Calculated properties

copper magnesium oxide (Cu3Mg5O8) (Pccm) / r²SCAN / max. AM spin splitting 0.10 eV / average AM spin splitting 0.013 eV / altermagnetic (AM) stabilisation energy ΔE = min(E_non-AM) − min(E_AM) 4.6 meV per magnetic atom
Mg2PN3 (Cmc2_1) / r²SCAN / volume per atom 11 A^3/atom; vs measured: volume = 10.87 Å³/atom (diffraction)